Calculated properties

Crystal	Symmetry	Case	measured	Functional	Theoretical electronic band gap [eV]
tetragonal YbPd2Pt	P4/mmm, #123	-	-	HSE12s	0.0
hexagonal Pd6Ge2As	P-62m, #189	(10-10) facet, 17.8 Å film	-	HSE	0.0
orthorhombic YPdGe2	Cmcm, #63	(001) facet, 4.3 Å film	-	HSE	0.0
tetragonal Co3Si	I4/mcm, #140	-	Co3Si (phase not stated): band gap = 0 eV (metallic, no gap)	GGA-PBEsol	0.0
α-cristobalite SiO2	-	(001) facet, 10.6 Å film	bulk SiO2 (phase not stated): band gap = 9.0 eV (300 K)	r²SCAN	4.4
trigonal Si4CGe3	P3m1, #156	(11-20) facet, 7.4 Å film	-	vdW-DF2	0.5
monoclinic Sn2TiTe5Se	Cm, #8	-	-	mBEEF	0.0
tetragonal Li2CdSiS4	I-4, #82	(100) facet, 8.4 Å film	bulk Li2CdSiS4 (Pmn21): band gap = 3.76 eV	HISS	4.0
orthorhombic In2Ga3P4As	Imm2, #44	(100) facet, 6.0 Å film	-	HISS	1.1
monoclinic Pb3SnS4	P2_1/m, #11	(010) facet, 4.1 Å film	-	HSE	2.2
Au2BrI	P42cm	sheet, 4 layers	-	HISS	1.4
tetragonal Cs2VCl4Br2	I4/mmm, #139	(100) facet, 11.0 Å film	-	HSE	2.1